Computed values

1. beta-trisilicon tetranitride in P6$_{3}$/m, at a pressure of 8 GPa: non-SCC DFTB (tight binding) cell volume per atom 10.2 Å³/atom [observed: Si3N4 (P63/m) at ambient pressure: volume = 10.40 Å³/atom (295 K, diffraction)]
2. InGaAlSb$_{3}$ in P3m1, under biaxial strain of +1% in the (0001) plane: GGA-PBE cell volume per atom 32.7 Å³/atom